Simulation summary

Formula; Symmetry; Case; Method; Calculated E_gap [eV]; lab value
ordered Ge2.5Si0.5N4; #82; under biaxial strain of +1.5% in the (001) plane; PBE; 1.78; -
intermetallic AgCu3Ni2Sn2; #38; under 8 GPa; PBE; 0.00; -
lead zirconium titanium oxide (Pb3ZrTi2O9); #123; -; PBEsol; 1.59; -
KH2PO3Te; #8; uniaxial [010] strain of +2.4%; HSE06@PBE; 4.06; -
intermetallic WCu5; #182; -; r2SCAN; 0.00; -
WMo3N4; P-3m1; -; revPBE; 0.00; -
Al4TeSe2S; #156; -; HSE06@PBE; 1.18; -
tantalum iridium platinum boride (Ta2Ir3Pt3B2); #99; cell parameters taken from Hf2Ir3Pt3B2; PBEsol; 0.00; -
tungsten triselenide; #130; -; revTPSS; 0.57; -
PbTiO3; P4mm; +3.6% biaxial strain in the (100) plane, other dimensions held; rSCAN; 1.97; -
MgInAlO4; R3m; -; HSE06; 4.06; -
hP12-WB2; P63/mmc; -2.4% biaxial strain in the (10-10) plane, other dimensions held; PBEsol; 0.00; unstrained WB2 (P63/mmc): band gap = 0 eV (metallic, no gap)
Hf3Co3Ge2Si; P-62m; -; PBE; 0.00; -
lithium iodide; #186; under biaxial strain of +2.4% in the (0001) plane; GW (G0W0@PBE); 6.27; LiI (P63mc): optical gap = 6.12 eV (film, exciton spectrum)
cadmium mercury zinc selenide (Cd3Hg3Zn2Se8); #35; -; PBE; 0.15; -
indium gallium aluminum phosphide (In2GaAl2P5); #8; -; HSE06@PBE; 2.24; -